LDA gives intermetallic Ta<sub>2</sub>W<sub>3</sub>Ru<sub>2</sub> (space group #166) a volume of 15.2 Å³ per atom. PBEsol predicts that BaCa<sub>2</sub>P<sub>2</sub> (barium calcium phosphide) (space group #164) has a volume of 29.8 Å³ per atom. HSE06 gives PbZn<sub>3</sub>S<sub>4</sub> (lead zinc sulfide) (space group #215) a calculated minimum direct band gap of 2.587 eV. r²SCAN gives AlAsGaN (space group #31) an enthalpy of formation of -0.42 eV atom⁻¹. B1WC gives SrThBr<sub>6</sub> (strontium thorium bromide) (space group #148) a calculated band gap E<sub>g</sub> of 5.44 eV. PET-OMAD-S (machine-learned potential) gives RhGe2 (space group I4/mcm) a volume of 15.4 Å³ per atom. LDA predicts that AgCFO<sub>3</sub>Sr (space group #187) has an enthalpy of formation of -2.08 eV atom⁻¹. PBEsol predicts that cesium hexafluoroaurate (CsAuF<sub>6</sub>) (space group #148) (-3% (10-10) biaxial strain) has a volume of 17.6 Å³ per atom. HSE06 gives MgCoGe (magnesium cobalt germanide) (space group #129) (-0.75% (001) biaxial strain) a lowest q = 0 optical phonon frequency ν<sub>opt</sub> (minus sign if imaginary) of 150.4 cm-1. MEAM (force field) gives D022 Ni<sub>3</sub>V (space group #139) (uniaxial [001] strain of +1.6%) (remark: without LO-TO splitting) a highest optical phonon frequency at Γ of 418 cm-1. PBEsol gives MgSeTe<sub>3</sub>Zn<sub>3</sub> (space group #160) an incompressibility of 49 GPa. r²SCAN gives Ba<sub>3</sub>SrHf<sub>2</sub>S<sub>8</sub> (barium strontium hafnium sulfide) (space group #5) a calculated minimum direct band gap of 3.329 eV. PBEsol predicts that cadmium selenide (CdSe) (space group #160) (uniaxial [1-100] strain of -2%) has a volume of 28.0 Å³ per atom. When unstrained CdSe (P63mc) is measured, the volume is 28.05 Å³/atom (diffraction). HSE06 gives La<sub>2</sub>RhAuC (lanthanum rhodium gold carbide) (space group #123) an enthalpy of formation of -0.65 eV atom⁻¹. rev-vdW-DF2 gives tetragonal YC2 (space group I4/mmm) a volume of 13.8 Å³ per atom. As measured, it has a volume of 13.95 Å³/atom (diffraction). HISS gives Li<sub>2</sub>InAlSe<sub>4</sub> (lithium indium aluminum selenide) (space group #82) a calculated band gap E<sub>g</sub> of 3.71 eV. PBEsol gives intermetallic TaTiMn<sub>4</sub> (space group #216) a lowest q = 0 optical phonon frequency ν<sub>opt</sub> (minus sign if imaginary) of 142.1 cm-1. HSE06 gives Hf<sub>2</sub>S<sub>3</sub>SnTe<sub>3</sub> (space group #156) a calculated band gap E<sub>g</sub> of 0.00 eV. BEEF-vdW predicts that CdCu<sub>2</sub>Se<sub>2</sub>SnTe<sub>2</sub> (space group #42) has a volume of 29.0 Å³ per atom. rVV10 gives S<sub>2</sub>Se<sub>4</sub>Sn<sub>2</sub>W (space group #156) a volume of 24.2 Å³ per atom. DD-r2SCANH gives S<sub>2</sub>SeSr<sub>4</sub>Te (space group #47) a calculated band gap E<sub>g</sub> of 3.61 eV. r²SCAN predicts that ordered Mg<sub>0.75</sub>Zn<sub>0.25</sub>O (space group #47) (+2.4% (001) biaxial strain) has a longest Mg–X distance (X = first-shell neighbor) of 2.158 angstrom and an out-of-plane strain normal to (001) of -1.140 %. vdW-DF2 gives CuP<sub>2</sub>Si (space group #122) a mean density of states in a window of roughly ±0.2 eV centred on E<sub>F</sub> of 0.611 states/eV per atom. WC predicts that B8 barium monoxide (uniaxial [1-100] strain of +2.4%) has an energy difference ΔE with respect to the unstrained lattice of 2.865 meV per atom and a uniaxial stress (+ tensile, − compressive) of 1.893 GPa.